Q: What does r2SCANh give for Zn16TiGe8Si7N32 [P1]?
A: The net spin moment is 0.00 μB/atom.

Task: estimate the r2SCAN meta-GGA result for a dilute Sr solute in Ti4CN3 [Pm-3m].
Answer: solution energy of Sr 2.51 eV, Sr solution enthalpy at saturation 3.26 eV and V(cell with one Sr solute) − V(pristine cell) 13.0 Å³

Task: estimate the r2SCAN meta-GGA result for PbFCl-type BaClF (001).
Answer: ionization potential (IP) 7.64 eV

Task: estimate the r2SCAN+rVV10 result for CoNdH6 [R-3m].
Answer: CB to CB+1 separation ΔE at the CBM k-point 2.83 eV, closest approach in energy of the top valence band to the next lower band around the VBM 0.00 eV, lowest hole effective mass in any crystal direction 6.88 mₑ, hole effective mass in the heaviest direction 7.18 mₑ, magnitude of the exchange splitting of the valence band edge 0.00 eV and vertical energy spacing from the valence band edge to the next band below 0.37 eV

Q: What does r2SCAN meta-GGA give for the (102) surface of Ti4TaIr [P4/mmm]?
A: The E_surf is 2.23 J/m^2.

Task: estimate the r2SCAN meta-GGA result for a neutral Co vacancy in Y2Mn5Co12 [R-3m].
Answer: change in total supercell magnetisation on introducing a vacancy -0.58 μ_B

Q: What does r2SCAN+rVV10 give for Sc3S2 (20-23) [P63mc]?
A: The E_surf is 1.18 J/m^2.

Task: estimate the r2SCAN meta-GGA result for Sn2InCo3 [P6/mmm].
Answer: E_form 0.03 eV per atom

Q: What does r2SCAN meta-GGA give for Rh2Mg3Li [P-3m1]?
A: The calculated energy band gap is 0.00 eV.

Task: estimate the r2SCAN+rVV10 result for RbCdN3O6 [R3].
Answer: net spin moment 0.00 μB/atom

Q: What does r2SCAN meta-GGA give for Zn12Mg4TeS15 [R3m]?
A: The E_form is -1.10 eV per atom.

Task: estimate the r2SCAN+rVV10 result for ZnMgSe2 [P-4m2].
Answer: E_form -1.12 eV per atom

Q: What does HSE06 hybrid DFT give for Gd2SBr2 [R-3m]?
A: The calculated energy band gap is 0.00 eV.

Task: estimate the r2SCAN meta-GGA result for CoFe6Ge (01-18) [R-3m].
Answer: WF 4.74 eV

Task: estimate the r2SCAN meta-GGA result for ZnFe (001) [P4/nmm].
Answer: E_surf 1.32 J/m^2

Task: estimate the r2SCAN+rVV10, without spin-orbit coupling, over all directions result for ZnCd2S3 [Imm2].
Answer: effective mass of electrons 0.17 mₑ

Q: What does r2SCAN meta-GGA give for a neutral Se vacancy in InZnAsSe [I212121]?
A: The change in total supercell magnetisation on introducing a vacancy is 0.00 μ_B.

Task: estimate the HSE06 hybrid DFT result for ZnGa2GeN4 [Pmn21].
Answer: calculated smallest valence-to-conduction band separation at the same k-point 3.27 eV and calculated SOC-corrected band gap 3.27 eV
When ZnGa2GeN4 (alloy, P63mc) is measured, the band gap is 3.02 eV.

Task: estimate the r2SCAN meta-GGA result for BaCO2 [Imm2].
Answer: E_form -1.82 eV per atom

Q: What does r2SCAN+rVV10 give for RhNbO4 [I41md]?
A: The mass per unit volume is 6.45 g cm⁻³, the energy relative to the most stable decomposition products is 13 meV per atom and the E_coh per atom is 6.09 eV per atom.

Task: estimate the HSE06 hybrid DFT result for PmBr3 [P63/mmc] (remark: 4f levels left out).
Answer: calculated smallest valence-to-conduction band separation at the same k-point 3.52 eV and calculated SOC-corrected band gap 3.51 eV

Q: What does r2SCAN meta-GGA give for Ir4ZnBa5O18 [P1]?
A: The calculated energy band gap is 0.96 eV.

Q: What does an optimally tuned hybrid with spin-orbit coupling give for Al2SiTe [I-42d]?
A: The calculated energy band gap is 1.55 eV.

Q: What does r2SCAN meta-GGA give for Zr5Se8 [Cm]?
A: The atomic volume is 24.3 Å³/atom.